First-principles data

crystal & symmetry & experiment & method & atomic volume [Å^3/atom] \\
\hline
HfTi4V6O16 (hafnium titanium vanadium oxide) & R-3m & - & r²SCAN+U & 12 \\
Ti2W3C3 & R-3m & - & r²SCAN & 12 \\
Bi2SO5 & P-1 & - & r²SCAN+rVV10 & 14 \\
MoMn3AlAs4 (molybdenum manganese aluminum arsenide) & Pmn21 & - & r²SCAN+rVV10 & 17 \\
UOs3B (uranium osmium boride) & Pm-3m & - & GGA-PBEsol & 14 \\
Ba2InTaO6 & Fm-3m & - & r²SCANh & 14 \\
Cu2SiO3 & P1 & - & r²SCAN & 13 \\
intermetallic Y2FeNi9 & Immm & - & r²SCAN & 13 \\
Bi2Pa2NpHfO12 & Pm & - & HSE & 13 \\
sodium aluminium hydride & Imma & NaAlH4 (I41/a): volume 11.92 Å³/atom (diffraction) & r²SCAN & 13 \\
TiSn3Sb5 (titanium tin antimonide) & P-43n & - & r²SCAN+rVV10 & 27 \\
CaIr5 & P6/mmm & - & r²SCAN & 17 \\
NaTiVN3 & Pc & - & r²SCAN & 10 \\
BaZnSb2O5 & P4mm & - & r²SCAN & 16 \\
Ca2NiCoN2 (calcium nickel cobalt nitride) & P42/mcm & - & r²SCAN & 15 \\
NiB8 (nickel boride) & P-1 & - & r²SCAN & 8 \\